{"compound": "bismuth oxide (BiO₂)", "space_group": "C2/c", "system": "biaxial ε_∥ = -1.5%, (100) plane", "method": "DFT-HSE06", "unit cell dimension a [angstrom]": 12.47, "unit-cell edge length b [angstrom]": 5.042, "unit cell dimension c [angstrom]": 5.592, "density [g/cm³]": 9.483, "mean NN distance [angstrom]": 2.094, "shortest Bi–X distance (X in the first shell) [angstrom]": 2.084, "measured": "BiO2 (C2/c): a = 12.367, b = 5.118, c = 5.567 Å (powder diffraction, on the paper's own axes)"}
{"compound": "BaCaAl₄Se₄Te₄", "space_group": "C222", "system": "ε_[010] = -0.75%, uniaxial", "method": "DFT-r2SCAN", "unit cell dimension a [angstrom]": 6.522, "unit-cell edge length b [angstrom]": 11.57, "unit cell dimension c [angstrom]": 11.48, "density [g/cm³]": 4.259, "mean NN distance [angstrom]": 2.600, "shortest Al–X distance (X in the first shell) [angstrom]": 2.388}
{"compound": "ordered SnSe₀.₅Te₀.₅", "space_group": "Pmn2₁", "system": "ε_[100] = +2.4%, uniaxial", "method": "r2SCAN+rVV10", "unit cell dimension a [angstrom]": 4.374, "unit-cell edge length b [angstrom]": 11.91, "unit cell dimension c [angstrom]": 4.634, "density [g/cm³]": 6.108, "mean NN distance [angstrom]": 2.843, "shortest Sn–X distance (X in the first shell) [angstrom]": 2.727}
{"compound": "HfNb₆C₂N₅", "space_group": "Imm2", "system": "pressurized to 12 GPa", "method": "DFT-r2SCAN", "unit cell dimension a [angstrom]": 3.114, "unit-cell edge length b [angstrom]": 4.374, "unit cell dimension c [angstrom]": 21.92, "density [g/cm³]": 9.234, "mean NN distance [angstrom]": 2.175, "shortest C–X distance (X in the first shell) [angstrom]": 2.166}